Hf4AuGeC2 in P-6m2, -3% biaxial strain in the (0001) plane | DFT-HSE06 | density of states N(E) averaged over approximately E_F ± 0.2 eV 0.406 states/eV per atom | elastic strain energy 30.38 meV/atom | direction-averaged in-plane stress σ_ip (positive for tension) -10.53 GPa
Cu5Pt4Co3 in P3m1, No. 156, +1.5% axial strain in the [11-20] direction | AM05 | net spin moment 0.46 μB per atom
Sn7Nb10 in P-31m, No. 162 | rev-vdW-DF2 | density of states N(E) averaged over approximately E_F ± 0.4 eV 0.672 states/eV per atom
epsilon-Ti2N in P42/mnm, +1.2% biaxial strain in the (100) plane | DFT-HSE06 (remark: doubtful: the k-mesh, or the interpolation on it, may be too coarse) | density of states N(E) averaged over approximately E_F ± 0.2 eV 0.357 states/eV per atom
Al2NbW3N2 in P3m1, No. 156 | DFT (LDA) (remark: doubtful: it includes the strain energy of another functional's geometry) | ΔE_f -0.37 eV per atom
MgAgAs-type PtTiGe, strained +2.4% in shear between [001] and [110] | MACE-MPA-0+D3(BJ) (machine-learned potential) | elastic strain energy 2.084 meV/atom | shear stress 1.601 GPa
InIr4Sr2Ge3 in P-4m2, No. 115 | DFT-HSE06 | density of states N(E) averaged over approximately E_F ± 0.2 eV 0.355 states/eV per atom
monoclinic benzene (C6H6), under 2 GPa | DFT (LDA) | cell volume per atom 7.5 Å³/atom; vs experiment: C6H6 (P21/c) at ambient pressure: volume 8.58 Å³/atom (296 K, diffraction)
AgIn5 in I4/mcm | DFT-PBEsol | VRH shear modulus G 10.11 GPa | isotropic Young's modulus in the Voigt–Reuss–Hill (VRH) scheme 28.43 GPa | c11 72.00 GPa | c12 36.03 GPa | c13 40.36 GPa | c33 78.98 GPa
alpha-AlAgO2, -1.5% axial strain in the [11-20] direction | SevenNet-l3i5 (machine-learned potential) | elastic strain energy 2.018 meV/atom | uniaxial stress σ (positive in tension) -3.836 GPa
PtAgMo in Cmmm, No. 65 | EAM (force field) (remark: doubtful: it relaxed to a cell whose proportions differ from the given one's by over 8%; without LO-TO splitting) | top zone-centre optical mode 196 cm^-1
Al2CoGe2 in C2/m, No. 12 | DFT (LDA) | density of states N(E) averaged over approximately E_F ± 0.2 eV 0.344 states/eV per atom